DFT results

DFT-PBEsol gives PbCdSeTe (R3m) (+1.6% uniaxial strain along [0001], other dimensions held) (remark: without LO-TO splitting) a highest-frequency Γ mode without LO–TO splitting of 128 cm⁻¹.
Experimentally, unstrained Si3N4 (P63/m) has a highest zone-centre phonon of 1047 cm⁻¹ (Raman). vdW-DF-cx predicts that beta-Si3N4 (P63/m) (-3% uniaxial strain along [1-100]) (remark: without LO-TO splitting) has a highest-frequency Γ mode without LO–TO splitting of 1050 cm⁻¹.
PBE+D3(BJ) predicts that tetragonal PbSnO₂ (P4/nmm, No. 129) (under biaxial strain of -0.8% in the (001) plane) (remark: without LO-TO splitting) has a highest-frequency Γ mode without LO–TO splitting of 490 cm⁻¹.
rev-vdW-DF2 predicts that trigonal Si₃H (P3̄m1, No. 164) (under biaxial strain of -2% in the (0001) plane) (remark: without LO-TO splitting) has a highest-frequency Γ mode without LO–TO splitting of 2114 cm⁻¹.
vdW-DF-cx predicts that trigonal In₂AlAs₃ (P3̄m1, No. 164) (remark: without LO-TO splitting) has a highest-frequency Γ mode without LO–TO splitting of 214 cm⁻¹.
DFT-PBE predicts that matlockite-type YOCl (under biaxial strain of +1.5% in the (110) plane) (remark: without LO-TO splitting) has a highest-frequency Γ mode without LO–TO splitting of 510 cm⁻¹.
DFT-PBE gives a sheet of GaS (+2.4% biaxial strain in its plane) (remark: without LO-TO splitting) a highest-frequency Γ mode without LO–TO splitting of 332 cm⁻¹.
PBE+D3(BJ) predicts that rhombohedral PbZnI₄ (R3̄m, No. 166) (remark: without LO-TO splitting) has a highest-frequency Γ mode without LO–TO splitting of 153 cm⁻¹.
EAM (force field) predicts that D022 TaAl3 (I4/mmm) (remark: without LO-TO splitting) has a highest-frequency Γ mode without LO–TO splitting of 277 cm⁻¹.
DFT-PBEsol gives tetragonal ordered Mg₀.₅Zn₀.₅O (P4/mmm, No. 123) (uniaxial strain ∥ [110]: -3%) (remark: without LO-TO splitting) a highest-frequency Γ mode without LO–TO splitting of 492 cm⁻¹.
Measurements on SnO2 (rutile, P42/mnm) find a highest zone-centre phonon of 782 cm⁻¹ (single crystal, B2g). SevenNet-l3i5 (machine-learned potential) gives tetragonal SnO₂ (P4₂/nmc, No. 137) (remark: without LO-TO splitting) a highest-frequency Γ mode without LO–TO splitting of 676 cm⁻¹.
DFT-PBEsol gives rhombohedral LaAgO₂ (R3̄m, No. 166) (pressure: 10 GPa) (remark: without LO-TO splitting) a highest-frequency Γ mode without LO–TO splitting of 643 cm⁻¹.
DFT-PBEsol gives rhombohedral ordered In₀.₂Ga₀.₆Al₀.₂P (R3m, No. 160) (+2.25% biaxial strain in (0001), no Poisson relaxation) (remark: without LO-TO splitting) a highest-frequency Γ mode without LO–TO splitting of 434 cm⁻¹.
DFT (LDA) predicts that trigonal Al₂NP (P3m1, No. 156) (remark: without LO-TO splitting) has a highest-frequency Γ mode without LO–TO splitting of 657 cm⁻¹.
PET-MAD-S 1.6 (machine-learned potential) gives triclinic ordered Si₀.₅Ge₀.₅Se₀.₅S₁.₅ (P1, No. 1) (remark: without LO-TO splitting) a highest-frequency Γ mode without LO–TO splitting of 508 cm⁻¹.
Measurements on WSe2 (P63/mmc) find a highest zone-centre phonon of 310 cm⁻¹ (resonant Raman scattering). PBE+D3(BJ) predicts that 2H-WSe₂ (remark: without LO-TO splitting) has a highest-frequency Γ mode without LO–TO splitting of 306 cm⁻¹.
WC predicts that rhombohedral Ba₂BiSbO₆ (remark: without LO-TO splitting) has a highest-frequency Γ mode without LO–TO splitting of 638 cm⁻¹.
DFT-PBEsol predicts that rhombohedral InGa₄AlP₆ (R3, No. 146) (under biaxial strain of +1% in the (0001) plane) (remark: without LO-TO splitting) has a highest-frequency Γ mode without LO–TO splitting of 425 cm⁻¹.
Measurements on MoSSe (Janus 2H-type monolayer, P3m1) find a highest zone-centre phonon of 444 cm⁻¹ (monolayer, 10 K, Raman). PBE+D3(BJ) predicts that trigonal MoSSe (P3̄m1, No. 164) (under biaxial strain of -4.5% in the (0001) plane) (remark: without LO-TO splitting) has a highest-frequency Γ mode without LO–TO splitting of 456 cm⁻¹.
PET-OMat-S+D3(BJ) (machine-learned potential) predicts that WMoO4 (P-6m2) (remark: without LO-TO splitting) has a highest-frequency Γ mode without LO–TO splitting of 716 cm⁻¹.
Stillinger-Weber (force field) gives trigonal ordered Hg₀.₅Zn₀.₅S₀.₈₇₅Se₀.₁₂₅ (P3m1, No. 156) (uniaxial strain ∥ [0001]: -4.5%) (remark: without LO-TO splitting) a highest-frequency Γ mode without LO–TO splitting of 498 cm⁻¹.
REBO (force field) predicts that a sheet of MoS₂ (in-plane strain: -0.8%, biaxial) (remark: without LO-TO splitting) has a highest-frequency Γ mode without LO–TO splitting of 504 cm⁻¹.
EAM (force field) predicts that hexagonal Co₂AgCu (P6̄m2, No. 187) (remark: without LO-TO splitting) has a highest-frequency Γ mode without LO–TO splitting of 270 cm⁻¹.
Experimentally, Ge0.25Si0.75 (diamond-type random alloy, Fd-3m) has a highest zone-centre phonon of 502 cm⁻¹ (film, 300 K, Raman scattering). Tersoff (force field) predicts that monoclinic ordered Ge₀.₂₅Si₀.₇₅ (P2/m, No. 10) (under biaxial strain of -0.8% in the (100) plane) (remark: without LO-TO splitting) has a highest-frequency Γ mode without LO–TO splitting of 529 cm⁻¹.
r2SCAN+rVV10 gives PbSiC2 (P3m1) (-1.5% biaxial strain in the (10-10) plane) (remark: without LO-TO splitting) a highest-frequency Γ mode without LO–TO splitting of 843 cm⁻¹.
DFT-PBEsol gives RhCo (P-6m2) (+1% biaxial strain in the (0001) plane) (remark: without LO-TO splitting) a highest-frequency Γ mode without LO–TO splitting of 279 cm⁻¹.
PET-OMat-S (machine-learned potential) predicts that cubic NiCd₄ (Im3̄m, No. 229) (remark: without LO-TO splitting) has a highest-frequency Γ mode without LO–TO splitting of 217 cm⁻¹.
In the lab, unstrained In0.5Ga0.5P (alloy, F-43m) shows a highest zone-centre phonon of 372 cm⁻¹ (infrared transmission). MACE-MPA-0+D3(BJ) (machine-learned potential) gives CuPt-type In₀.₅Ga₀.₅P (+1.5% biaxial strain in (0001), no Poisson relaxation) (remark: without LO-TO splitting) a highest-frequency Γ mode without LO–TO splitting of 344 cm⁻¹.
WC gives orthorhombic W₂MoSe₉ (Cmmm, No. 65) (remark: without LO-TO splitting) a highest-frequency Γ mode without LO–TO splitting of 267 cm⁻¹.
PET-OMAD-S+D3(BJ) (machine-learned potential) gives orthorhombic HfF₂I₂ (Cmmm, No. 65) (pressure: 1.5 GPa) (remark: without LO-TO splitting) a highest-frequency Γ mode without LO–TO splitting of 485 cm⁻¹.
PET-OMAD-S (machine-learned potential) predicts that tetragonal PbSnC₂ (P4̄m2, No. 115) (remark: without LO-TO splitting) has a highest-frequency Γ mode without LO–TO splitting of 584 cm⁻¹.
PBE+D3(BJ) predicts that trigonal ordered W₀.₅Mo₀.₅SSe (P3m1, No. 156) (under biaxial strain of -2% in the (0001) plane) (remark: without LO-TO splitting) has a highest-frequency Γ mode without LO–TO splitting of 446 cm⁻¹.